Hf2ZrTiN4 (space group R3m), neutral Hf vacancy (site 1 of 2), 32-atom cell | GGA-PBEsol | density of states within about 0.4 eV of the Fermi level: 0.297 states/eV per atom
tetragonal Na₆SbPS₈ (space group P4̄, no. 81) | MACE-MPA-0 (machine-learned potential) | formation energy: -0.84 eV per atom
GaAlN2 (space group P3m1), neutral Ga-on-Al antisite (site 2 of 3), 48-atom cell, from the pure elements | GGA-PBE | formation energy: 1.87 eV
L12 PdAu₃ (space group Pm3̄m, no. 221), neutral palladium self-interstitial, 32-atom cell, Au-rich growth conditions | MACE-MPA-0 (machine-learned potential) | formation energy: 4.00 eV
(1 0 0) monoclinic B₃N₂As surface (space group C2/m, no. 12), 10.8 Å slab | GGA-PBE | density of states within about 0.2 eV of the Fermi level: 0.103 states/eV per atom
(112̄0) trigonal PtSeTe surface (space group P3m1, no. 156), 5.9 Å slab | GGA-PBE | mean distance to the nearest neighbour: 2.539 Å | distance between the film's outermost nuclei: 3.697 Å | shortest distance between two atoms: 2.454 Å
orthorhombic Sn₂NBr (space group Pmn2₁, no. 31), 2D sheet, 2-layer | revPBE+D3(BJ) | computed smallest direct gap: 0.599 eV
(0001) β-tritin tetranitride surface, 3.5 Å slab | GGA-PBE | electron affinity: 4.91 eV
orthorhombic PbO (plumbous oxide) (space group Pmn2₁, no. 31), 2D sheet, 4-layer | HSE06@PBE | computed smallest direct gap: 2.758 eV; vs experiment: bulk PbO (P4/nmm): smallest direct gap = 2.84 eV (300 K, optical absorption)
tetragonal Ti₂Fe₄SnC (space group P4/mmm, no. 123) | r²SCAN (remark: doubtful: the cell and its end members may not have kept one structure) | energy of mixing from TiFe2Sn and TiFe2C in the Fm-3m structure: 153.5 meV/atom
orthorhombic Cd₃Se₂S (space group Cmc2₁, no. 36) | r²SCAN | lattice constant a: 12.86 Å | lattice constant b: 7.417 Å | lattice constant c: 6.978 Å | density: 5.264 g/cm³ | mean distance to the nearest neighbour: 2.585 Å | shortest distance between two atoms: 2.550 Å
(1 0 0) orthorhombic WTiO₄ surface (space group Imm2, no. 44), 6.0 Å slab | r²SCAN | largest spin moment on one atom: 0.937 μB